Calculated properties

Compound & Symmetry & Case & Functional & Remark & Total magnetic moment per atom [μB/atom] & observed \\
\hline
1T-vanadium ditelluride & #164 & - & DFT-LDA & - & 0.3 & - \\
Na2ZnFeF6 & Amm2 & 2 + 2 superlattice & HSE06 hybrid DFT & - & 0.4 & - \\
tetragonal CrHfCN & #119 & (1,1) superlattice & DFT (PBEsol) & - & 0.5 & - \\
Nb4Ru2Co3Pt3 & R-3m & 2 + 2 superlattice & DFT (PBEsol) & - & 0.1 & - \\
tetragonal UNiP2 & #129 & - & AM05 & - & 0.3 & - \\
trigonal MnSeS & #164 & (4,4) superlattice & HSE06 hybrid DFT & - & 1.0 & - \\
rock-salt manganese(II) selenide & - & - & DFT (PBEsol) & not the ground state & 2.2 & - \\
WCo4Pt & F-43m & - & AM05 & - & 0.6 & - \\
tetragonal Y2FeAg & #123 & - & LDA (VWN) & - & 0.0 & - \\
monoclinic Li2TiCrSe4 & #10 & - & MN15-L & - & 0.5 & - \\
Mn2Ga2Se5 & - & nanosheet & r2SCAN meta-GGA & not the ground state & 1.1 & - \\
Fe6SiGe & P-4m2 & 2 + 2 superlattice & DFT (PBEsol) & - & 1.6 & - \\
tetragonal CrHfN2 & #141 & - & r2SCAN+rVV10 & - & 0.7 & - \\
trigonal Ni4CuAu & #164 & (1,1) superlattice & DFT-LDA & - & 0.3 & - \\
IrCoGe & P4/nmm & - & DFT (PBEsol) & - & 0.4 & - \\
cubic MgCoNiIn & #216 & - & OFR2 & - & 0.2 & - \\
Mn2SSe2 & - & nanosheet, 2L, θ = 180°, Se atop S & HSE12s & - & 1.6 & - \\
tetragonal NdPt2Ge2 & #139 & - & mBEEF & - & 0.7 & - \\
tetragonal FeNi4 & #87 & - & DFT (PBEsol) & - & 1.0 & Ni0.8Fe0.2 (alloy, Fm-3m): saturation moment per atom 1 μB \\
tetragonal Pd2Pt2CoNi & #99 & (1,1) superlattice & r2SCAN meta-GGA & - & 0.7 & - \\
zircon gadolinium vanadate & - & - & optB88-vdW+U+SOC & - & 1.2 & - \\
tetragonal ordered Mo0.5W0.5FePt2 & #123 & (1,1) superlattice & HISS & - & 0.9 & - \\
tetragonal ordered NbCo2Al0.5Ga0.5 & #123 & (1,1) superlattice & r2SCAN+SOC & - & 0.5 & - \\
trigonal Ti6CN2 & #162 & - & HISS & doubtful & 0.2 & - \\
tetragonal Ti4CrMoCo2 & #123 & (1,1) superlattice & DFT (PBEsol) & - & 0.0 & - \\
tetragonal NdYGa4Sb2 & #123 & (1,1) superlattice & HSE06 hybrid DFT & - & 0.4 & - \\
inverse Heusler Fe2NiGa & - & - & DFT (PBEsol) & - & 1.2 & saturation moment per atom 1.222 μB (inverse Heusler, Hg2CuTi type, SQUID magnetometry) \\
CuAu-type NiPt & - & - & DFT-LDA & - & 0.3 & NiPt (disordered, Fm-3m): saturation moment per atom 0.25 μB (disordered, vibrating sample magnetometer) \\
orthorhombic MnCu5 & #38 & - & r2SCAN meta-GGA & not the ground state & 0.7 & - \\
Mn2CoSn & F-43m & - & DFT (PBEsol) & doubtful & 0.8 & saturation moment per atom 0.745 μB (polycrystal, 5 K, SQUID) \\
tetragonal HfTaMn2 & #123 & - & DFT (PBEsol) & - & 0.1 & - \\
tetragonal CaMnAsH & #129 & - & DFT-LDA & - & 0.4 & - \\